Calculated properties

Ba$_2$Pt$_2$Au$_2$BiAsP$_2$ (P4mm) by DFT (LDA) (remark: doubtful: it includes the strain energy of another functional's geometry) -> formation energy -0.77 eV per atom
InGa$_2$Al$_3$N$_6$ (P3m1), under biaxial strain of -1.5% in the (0001) plane by DFT-PBEsol (remark: doubtful) -> static dielectric constant κ 9.9
Mg$_2$HgZnS$_4$ (I$\bar{4}$2m) by PET-OMat-S+D3(BJ) (machine-learned potential) -> G$_{Hill}$ 19.76 GPa, Young's modulus (Voigt–Reuss–Hill average) 53.58 GPa, elastic constant C$_{11}$ 78.69 GPa, elastic constant C$_{12}$ 55.60 GPa, elastic constant C$_{13}$ 53.97 GPa, elastic constant C$_{33}$ 73.73 GPa
KAgO$_2$ (Pmmm), under biaxial strain of -1% in the (001) plane by PET-MAD-S 1.6 (machine-learned potential) -> volume 15.3 Å^3/atom
Ti$_3$Ru$_2$Ga$_3$ (P$\bar{6}$2m) by optB88-vdW (remark: doubtful: it includes the strain energy of another functional's geometry) -> formation energy -0.47 eV per atom
CaCdNb$_4$O$_{12}$ (C2/m), [010] axis strained uniaxially by -1% by DFT-r2SCAN -> volume 13.0 Å^3/atom
LaCuGe (P$\bar{6}$m2), under biaxial strain of +1.5% in the (0001) plane by vdW-DF3-opt1 (remark: without LO-TO splitting) -> highest Γ-point phonon frequency 207 cm⁻¹
Ti$_2$Cr$_2$CN$_3$ (Cmm2), [001] axis strained uniaxially by +1.5% by DFT-r2SCAN -> electronic DOS in a window of about ±0.4 eV centered on the Fermi energy 0.308 states/eV per atom, maximum local spin moment 2.589 μB, strain energy per atom 3.141 meV atom⁻¹, tension-positive uniaxial stress 7.169 GPa
Nb$_2$TaVSi$_4$Sb$_4$ (I4mm) by PET-OMat-S (machine-learned potential) (remark: without LO-TO splitting) -> highest Γ-point phonon frequency 386 cm⁻¹
Na$_2$H$_4$InO$_4$F (P4/nmm) by SevenNet-l3i5+D3(BJ) (machine-learned potential) -> volume 12.4 Å^3/atom
TaV2Mo2Si10 (I4/mmm) by optPBE-vdW (remark: doubtful: it includes the strain energy of another functional's geometry) -> formation energy -0.29 eV per atom
Mg$_2$ScAu$_2$Ga$_2$ (R$\bar{3}$m) by DFT-r2SCAN -> formation energy -0.59 eV per atom
ordered W$_{0.5}$Mo$_{0.5}$Ni (P4/mmm), with the lattice vectors of WMoRu$_2$ by DFT-PBEsol -> electronic DOS in a window of about ±0.2 eV centered on the Fermi energy 1.103 states/eV per atom, Fermi-surface average of v$_F$ 3.282 10⁵ m/s, G$_{Hill}$ 74.85 GPa, Young's modulus (Voigt–Reuss–Hill average) 193.0 GPa, elastic constant C$_{11}$ 287.3 GPa, elastic constant C$_{12}$ 72.55 GPa
Ba2CuO3 (Immm), +1.2% uniaxial strain along [010] by DFT-PBEsol -> volume 16.6 Å^3/atom
MgScSi$_6$ (P4/mmm), with the lattice vectors of MgScGa$_6$ by DFT-HSE06 -> calculated bandgap 0.00 eV
SiH$_4$ (silane) (C2/c) by r2SCAN+rVV10 -> hole eff. mass (directional harmonic avg.) 1.578 m₀, median of the optical transition energies 9.104 eV
Bi2WO6 (Aea2), +1% biaxial strain in the (100) plane by DFT-r2SCAN -> volume 14.2 Å^3/atom; vs expt.: unstrained Bi2WO6 (Pca21): volume = 13.53 Å³/atom (296 K, diffraction)
SrMnF$_6$ (P312) by SCAN -> formation energy -3.29 eV per atom
NiAu8 (I4/mmm), +1% uniaxial strain along [100] by DFT-r2SCAN -> electronic DOS in a window of about ±0.2 eV centered on the Fermi energy 0.374 states/eV per atom, strain energy per atom 0.280 meV atom⁻¹, tension-positive uniaxial stress 0.534 GPa
CsRbLi$_2$SnO$_4$ (P$\bar{1}$) by DFT-PBEsol -> formation energy -1.74 eV per atom
ZrVCu$_2$Ga$_4$ (P4mm), [100] axis strained uniaxially by -1.5% by DFT-HSE06 -> electronic DOS in a window of about ±0.2 eV centered on the Fermi energy 0.399 states/eV per atom, strain energy per atom 1.540 meV atom⁻¹, tension-positive uniaxial stress -2.144 GPa
gupeiite (triiron silicide), [111] axis strained uniaxially by -3% by DFT-r2SCAN (remark: doubtful) -> volume 10.9 Å^3/atom; vs expt.: unstrained Fe3Si (Fm-3m): volume = 11.24 Å³/atom (diffraction)
CuSbSn (R$\bar{3}$m) by SOGGA11 -> formation energy -0.03 eV per atom
MgZr$_2$N (C2/m) by WC (remark: doubtful: it includes the strain energy of another functional's geometry) -> formation energy -1.08 eV per atom